Task: estimate the r2SCAN+rVV10 result for TlF in Pbcm.
Answer: E_form -1.89 eV atom⁻¹
Measurements on TlF (Pbcm) find a formation enthalpy of -325 kJ/mol (298 K).

Q: What does PBE give for LiOs in P4/nmm?
A: The E_form is 0.23 eV atom⁻¹.

Q: What does r2SCAN give for Zr3Cu4Si6 in I4/mmm?
A: The E_form is -0.54 eV atom⁻¹.

Task: estimate the r2SCAN result for V2Au6AlC in Pm (non-spin-polarized).
Answer: E_form -0.26 eV atom⁻¹

Task: estimate the r2SCAN result for Ir4Ga3Si in Im-3m.
Answer: E_form -0.37 eV atom⁻¹

Q: What does r2SCAN give for Ni4Al3Si5 in P-43m?
A: The E_form is -0.51 eV atom⁻¹.

Q: What does r2SCAN give for rock-salt YN in Fm-3m?
A: The E_form is -1.96 eV atom⁻¹.
As measured, it has a formation enthalpy of -299.2 kJ/mol (cubic, 298 K).

Q: What does r2SCAN give for AgCd in Pm-3m?
A: The E_form is -0.07 eV atom⁻¹.
In experiments on it, the formation enthalpy is -18 kJ/mol.

Task: estimate the r2SCAN result for EuScF5 in Immm.
Answer: E_form -4.14 eV atom⁻¹

Task: estimate the r2SCAN+rVV10 result for PbVO3Cl in Pnma.
Answer: E_form -2.14 eV atom⁻¹

Q: What does PBEsol give for LiGaCO4 in Pnma?
A: The E_form is -1.73 eV atom⁻¹.

Task: estimate the r2SCAN+rVV10 result for zinc-blende ScP.
Answer: E_form -1.13 eV atom⁻¹
Experiment gives ScP (Fm-3m) a formation enthalpy of -343 kJ/mol (298 K, Knudsen effusion at 1767-2209 K).

Task: estimate the r2SCAN result for Mg2GeO4 in Fd-3m.
Answer: E_form -2.57 eV atom⁻¹

Task: estimate the r2SCAN result for MgNbN2 in I41/amd.
Answer: E_form -1.25 eV atom⁻¹

Task: estimate the r2SCAN result for SnClF in P4/nmm.
Answer: E_form -1.74 eV atom⁻¹

Task: estimate the r2SCAN result for InTaS2 in P-6m2.
Answer: E_form -1.01 eV atom⁻¹

Q: What does r2SCAN give for Si6P2S in Pmma?
A: The E_form is -0.14 eV atom⁻¹.

Q: What does PBE give for BaAgBi in P63/mmc?
A: The E_form is -0.68 eV atom⁻¹.

Task: estimate the r2SCAN result for TlMoO2(PO4) in Fddd.
Answer: E_form -2.07 eV atom⁻¹

Task: estimate the r2SCAN result for HfInB in P-3m1.
Answer: E_form -0.58 eV atom⁻¹

Task: estimate the r2SCAN result for NpSb in Fm-3m.
Answer: E_form -0.98 eV atom⁻¹

Task: estimate the r2SCAN result for La3CuGeSe7 in P63.
Answer: E_form -1.64 eV atom⁻¹

Task: estimate the r2SCAN+rVV10 result for CsCl-type ZrPd.
Answer: E_form -0.57 eV atom⁻¹
As measured, ZrPd (Cm) has a formation enthalpy of -122.6 kJ/mol (high-temperature mixing calorimetry at 1400 K).

Q: What does r2SCAN+D4 give for half-Heusler ZrIrSb?
A: The E_form is -1.10 eV atom⁻¹.